Task: estimate the r2SCAN, at 300 K with vibrations result for rhombohedral SmOF.
Answer: mean atomic volume at T = 300 K (r²SCAN, lattice vibrations included) 14.38 Å³ per atom

Q: What does r2SCAN, at 300 K with vibrations give for FeLiKRbF₆ (F4̄3m, cubic)?
A: The mean atomic volume at T = 300 K (r²SCAN, lattice vibrations included) is 13.76 Å³ per atom.

Q: What does r2SCAN, at 300 K with vibrations give for Ta₂ThCaO₈ (C2, monoclinic)?
A: The mean atomic volume at T = 300 K (r²SCAN, lattice vibrations included) is 13.11 Å³ per atom.

Task: estimate the r2SCAN, at 300 K with vibrations result for L12 Pt₃Co.
Answer: mean atomic volume at T = 300 K (r²SCAN, lattice vibrations included) 14.63 Å³ per atom
Measurements on Pt3Co (Pm-3m) find a volume of 14.06 Å³/atom (diffraction).

Task: estimate the r2SCAN, at 300 K with vibrations result for Cu3Au-type SnNi₃.
Answer: mean atomic volume at T = 300 K (r²SCAN, lattice vibrations included) 12.70 Å³ per atom
Experiment gives it a volume of 13.03 Å³/atom (diffraction).

Q: What does r2SCAN+rVV10, at 300 K with vibrations give for Bi₄As₂Se₃ (P3̄m1, trigonal)?
A: The mean atomic volume at T = 300 K (r²SCAN, lattice vibrations included) is 28.43 Å³ per atom.

Q: What does r2SCAN, at 300 K with vibrations give for Y₅Si₂B₈ (P4/mbm, tetragonal)?
A: The mean atomic volume at T = 300 K (r²SCAN, lattice vibrations included) is 14.34 Å³ per atom.

Q: What does r2SCAN, at 300 K with vibrations give for L21 TiMn₂Si?
A: The mean atomic volume at T = 300 K (r²SCAN, lattice vibrations included) is 12.03 Å³ per atom.

Q: What does r2SCAN, at 300 K with vibrations give for CuLuO₂ (R3̄m, rhombohedral)?
A: The mean atomic volume at T = 300 K (r²SCAN, lattice vibrations included) is 14.54 Å³ per atom.

Task: estimate the r2SCAN+rVV10, at 300 K with vibrations result for LiBiSe2 (Fd-3m).
Answer: mean atomic volume at T = 300 K (r²SCAN, lattice vibrations included) 24.55 Å³ per atom

Q: What does r2SCAN, at 300 K with vibrations give for IrSi₃As₃ (Cm, monoclinic)?
A: The mean atomic volume at T = 300 K (r²SCAN, lattice vibrations included) is 18.67 Å³ per atom.

Q: What does r2SCAN+rVV10, at 300 K with vibrations give for ZnFe₄Ta₂Si (P4/mmm, tetragonal)?
A: The mean atomic volume at T = 300 K (r²SCAN, lattice vibrations included) is 12.25 Å³ per atom.

Q: What does r2SCAN, at 300 K with vibrations give for delafossite CuAlO2 (R-3m)?
A: The mean atomic volume at T = 300 K (r²SCAN, lattice vibrations included) is 10.01 Å³ per atom.
In experiments on CuAlO2 (R-3m), the volume is 10.04 Å³/atom (diffraction).

Q: What does r2SCAN, at 300 K with vibrations give for ThYB₅ (P2₁/c, monoclinic)?
A: The mean atomic volume at T = 300 K (r²SCAN, lattice vibrations included) is 13.41 Å³ per atom.

Task: estimate the r2SCAN, at 300 K with vibrations result for AlBeB₃O₇ (P4̄3m, cubic).
Answer: mean atomic volume at T = 300 K (r²SCAN, lattice vibrations included) 8.15 Å³ per atom

Q: What does r2SCAN, at 300 K with vibrations give for dmitryivanovite (Al₂CaO₄)?
A: The mean atomic volume at T = 300 K (r²SCAN, lattice vibrations included) is 12.64 Å³ per atom.
When it is measured, the volume is 12.73 Å³/atom (diffraction).

Task: estimate the r2SCAN, at 300 K with vibrations result for Al₁₂Ta₅Ti₃Hf₈ (Cmm2, orthorhombic).
Answer: mean atomic volume at T = 300 K (r²SCAN, lattice vibrations included) 17.79 Å³ per atom

Task: estimate the r2SCAN, at 300 K with vibrations result for Li4CuGa2 (R-3m).
Answer: mean atomic volume at T = 300 K (r²SCAN, lattice vibrations included) 14.60 Å³ per atom

Task: estimate the r2SCAN, at 300 K with vibrations result for AlLaTeO₆ (P6̄c2, hexagonal).
Answer: mean atomic volume at T = 300 K (r²SCAN, lattice vibrations included) 13.04 Å³ per atom

Task: estimate the r2SCAN, at 300 K with vibrations result for LiMgMn2GeAs (P4mm).
Answer: mean atomic volume at T = 300 K (r²SCAN, lattice vibrations included) 17.73 Å³ per atom

Q: What does r2SCAN, at 300 K with vibrations give for AlGa₄Co (I4/mcm, tetragonal)?
A: The mean atomic volume at T = 300 K (r²SCAN, lattice vibrations included) is 15.59 Å³ per atom.

Task: estimate the r2SCAN, at 300 K with vibrations result for zircon VLuO₄.
Answer: mean atomic volume at T = 300 K (r²SCAN, lattice vibrations included) 12.84 Å³ per atom
As measured, VLuO4 (I41/amd) has a volume of 12.80 Å³/atom (298 K, diffraction).

Task: estimate the r2SCAN, at 300 K with vibrations result for Be₅ZnMg₆Si₆O₂₄ (P1, triclinic).
Answer: mean atomic volume at T = 300 K (r²SCAN, lattice vibrations included) 10.86 Å³ per atom

Q: What does r2SCAN, at 300 K with vibrations give for CrBO3 (R-3c)?
A: The mean atomic volume at T = 300 K (r²SCAN, lattice vibrations included) is 8.73 Å³ per atom.
Measurements on it find a volume of 8.59 Å³/atom (diffraction).